compound, symmetry, case, lab value, theory, remark, result
MgCuO₂, "I4₁/amd, No. 141", "(001) face, 4.5 Å film", -, PW91, doubtful: it includes the strain energy of another functional's geometry, surface energy per unit area 0.25 J m-2
Co₂Ni₃Si₁₀, "Immm, No. 71", -, -, AM05, -, DOS within ~0.4 eV of EF 0.164 states/eV per atom
TaW₂, "Fmmm, No. 69", -, -, PBE, doubtful: it includes the strain energy of another functional's geometry, formation enthalpy -0.06 eV per atom
Cu₃Si, "I4/mmm, No. 139", "(100) face, 7.2 Å film", -, PBEsol, -, vacuum work function 4.70 eV
SnGe₂SiO₈, "Imm2, No. 44", -, -, r2SCAN+D3(BJ), doubtful: it includes the strain energy of another functional's geometry, formation enthalpy -2.11 eV per atom
InTe, "P6₃/mmc, No. 194", "sheet, 3 layers", -, r2SCAN+rVV10, -, energy of cleavage 0.23 J m-2
α-quartz GeO₂, -, "(0001) face, 9.5 Å film", -, PBEsol, -, surface energy per unit area 0.65 J m-2
Pb2ZrTiO6, P4/mmm, -, -, PBEsol, -, computed band gap Eg 2.20 eV
Cd₃SSeTe, "Cm, No. 8", -, -, SevenNet-l3i5 (machine-learned potential), -, GH 13.68 GPa; VRH-averaged elastic modulus E 37.16 GPa; VRH Poisson's ratio 0.358; polycrystalline P-wave velocity 3.443 km/s; vt (polycrystal) 1.619 km/s; elastic Debye temperature θD 173.6 K
AgAsO₂, "C2, No. 5", "(001) face, 18.9 Å film", -, PBE0@PBE, -, computed lowest direct band-gap energy E_dir 4.544 eV
tetragonal SrHfO3, I4/mcm, -, SrHfO3 (Pnma): static permittivity 19 (approximate value), PBE, -, static k value 38.9
SnGeSb4Te8, C2/m, "sheet, 1 layer", -, LDA, -, conduction band minimum below the vacuum level 4.46 eV
Ti2Mo2CN, Imm2, "(100) surface, 4.2 Å film", -, PBE, -, vacuum work function 3.78 eV
SnSi₂Ge₃, "I4̄m2, No. 119", -, -, PBEsol, -, formation enthalpy 0.06 eV per atom
Li₂MnCoAs₂, "P4̄m2, No. 115", "(001) face, 18.7 Å film", -, LDA, doubtful: it includes the strain energy of another functional's geometry, surface energy per unit area 0.44 J m-2
TiSnPtSe₆, "Cm, No. 8", "sheet, 1 layer", -, r²SCAN, -, conduction band minimum below the vacuum level 4.93 eV
Y2Sc3N5, Immm, "Si substituting for N (next to 4 Sc and 2 Y), 1 in 15", -, r²SCAN, -, computed widest band gap in the vicinity of the Fermi level 0.206 eV; computed gap between the highest occupied and lowest unoccupied levels 0.000 eV
open-framework Si (Si24), Cmcm, "neutral Si vacancy (site 3 of 3), 60-atom cell", -, PBEsol, -, average nearest-neighbor outward relaxation at the defect site -0.290 Å; max. displacement of host atoms 0.457 Å
GaAl₄As₄Sb, "Cm, No. 8", "Te substituting for As (TeAs) (site 4 of 4), 1 in 12", -, PBE, -, a-axis lattice constant 7.229 Å; unit-cell parameter b 4.163 Å; length of lattice vector c 17.10 Å; mean dopant-site bond length (CN = 4) 2.749 Å; atomic volume change ΔΩ/Ω0 2.462 %
AgCu₂Sn, "P2₁/m, No. 11", "(010) face, 4.5 Å film", -, revPBE, -, DOS within ~0.2 eV of EF 0.578 states/eV per atom
WMo₃SSe₇, "P3m1, No. 156", "Bi substituting for Se (BiSe) (site 1 of 7), 1 in 21", -, GFN1-xTB (tight binding), -, computed gap between the highest occupied and lowest unoccupied levels 0.000 eV
AuAgIn, "F4̄3m, No. 216", -, -, PET-OMat-S (machine-learned potential), -, polycrystalline P-wave velocity 2.495 km/s; vt (polycrystal) 0.242 km/s; elastic Debye temperature θD 28.98 K
ordered GaTe₀.₅S₀.₅, -, sheet, -, MS2, doubtful, ionization potential (IP) 5.35 eV
ZrSeF₂, "P4/mmm, No. 123", "Ti substituting for Zr (TiZr), 1 in 8", -, PBE, -, substitutional energy 1.28 eV
In2S3, Imm2, -, In2S3 (R-3c): volume 21.83 Å³/atom (diffraction), LDA, -, cell volume per atom 24.4 Å³ per atom
Fe, "Fm3̄m, No. 225", "(110) face, 8.4 Å film", Fe (Im-3m): mean surface energy 2.1 J/m² (generally measured just below the melting point), PET-OMat-S (machine-learned potential), -, surface energy per unit area 2.64 J m-2
Pd₆Si₂Ge, "P3, No. 143", "neutral Pd vacancy defect (VPd) (4-fold site), 27-atom cell", -, LDA, -, DOS within ~0.4 eV of EF 0.233 states/eV per atom
rock-salt TiN, Fm-3m, "(110) surface, 4.5 Å film", -, PBE, -, mean nearest-neighbor separation 2.063 Å; film thickness t from the outermost nuclear positions 2.959 Å; separation of the closest pair of atoms 2.017 Å
SnSi3Ge4, C2, "Fe substituting for Si (site 2 of 3), 1 in 12", -, PBEsol0, -, computed gap between the highest occupied and lowest unoccupied levels 0.000 eV; total magnetization of the cell 2 Bohr magnetons; maximum atom-resolved spin moment 2.685 Bohr magnetons
InGaSe2, Cm, "sheet, 2 layers", -, LDA, -, computed band gap Eg 1.09 eV
Al₁₂P₉SbAs₂, "Cm, No. 8", -, -, GFN1-xTB (tight binding), -, mixing enthalpy with respect to R3m Al₄P₃As and R3m Al₄P₃Sb -3.268 meV/atom
InGaAl₂SiO₈, "Cm, No. 8", -, -, PBE+D3, -, formation enthalpy -2.45 eV per atom